First-principles data

* ZnHgS2 in P3m1: Stillinger-Weber (force field) volume 22 Å³ per atom
* Y2GaN3 in P-3m1: DFT-PBE volume 13 Å³ per atom
* Ag2Cu2NiPdSn2 in Pm, (2,2) superlattice: DFT-PBE volume 17 Å³ per atom
* MgCdZn2O4 in Pm, (2,2) superlattice: DFT-PBEsol volume 13 Å³ per atom
* HgPbO3 in R-3c: revPBE volume 15 Å³ per atom
* Ti4Ag2LiCu in P4mm, (1,1) superlattice: r2SCAN+D3(BJ) volume 16 Å³ per atom
* NiV2 in Fm-3m: MACE-MPA-0 (machine-learned potential) volume 15 Å³ per atom
* HfZrS2Se2 in P3m1, (2,2) superlattice: PET-MAD-S 1.6+D3(BJ) (machine-learned potential) volume 24 Å³ per atom
* fluorite-type BaF2: PET-MAD-S 1.6+D3(BJ) (machine-learned potential) volume 20 Å³ per atom [observed: volume = 19.86 Å³/atom (diffraction)]
* PtRuNi2Si2Ge2 in P1, 2 + 2 superlattice: DFT-PBEsol volume 14 Å³ per atom
* cubic BaTiO3 in Pm-3m: DFT-PBE volume 13 Å³ per atom [observed: volume = 12.86 Å³/atom (diffraction)]
* Li4Ag2BiSb in P-4m2, 2 + 2 superlattice: DFT-PBE volume 19 Å³ per atom
* CsTaSe3 in P63mc: DFT-PBEsol volume 29 Å³ per atom
* 1T-CoTe2: DFT-PBEsol volume 22 Å³ per atom [observed: CoTe2 (Pnnm): volume = 21.60 Å³/atom (diffraction)]
* TiMoGe2 in P-6m2: DFT-r2SCAN volume 16 Å³ per atom
* Hf2Zr2CN3 in Cm, (4,4) superlattice: DFT-PBEsol volume 12 Å³ per atom